DFT results

formula	symmetry	theory	energy of formation [eV per atom]	experiment
Ag2Si2Sr	I4/mmm	r2SCAN meta-GGA	-0.3	-
CaGdMg2	P4/mmm	r2SCAN+rVV10	-0.1	-
GeO16Pb7	Immm	r2SCAN meta-GGA	-1.0	-
Zr3TiO8	I-42m	HSE06 hybrid DFT	-3.5	-
Co6Sc12Te	Im-3	r2SCAN meta-GGA	-0.3	-
As7Ge4InRb2	Cm	r2SCAN meta-GGA	-0.3	-
chalcopyrite lithium selenogallate	-	r2SCAN+rVV10	-1.0	-
Sb2Se	P-3m1	r2SCAN+rVV10	-0.1	-
P2PtSi3	P1	r2SCAN meta-GGA	-0.5	-
RhRu2	Cmcm	r2SCAN meta-GGA	0.0	-
Bi3LaNi4O12	P1	r2SCAN+U	-1.5	-
Ir7N16Zr	P1	r2SCAN meta-GGA	0.2	-
ditin trioxide (Sn2O3)	R-3	HSE06 hybrid DFT	-1.5	-
YAuTe2	P-421m	r2SCAN meta-GGA	-1.0	-
Cl5ErRb2	Pnma	r2SCAN+rVV10	-2.6	-
Ni3Sn-type lanthanum trialuminide	-	r2SCAN meta-GGA	-0.5	formation enthalpy -176 kJ/mol (powder, direct calorimetry)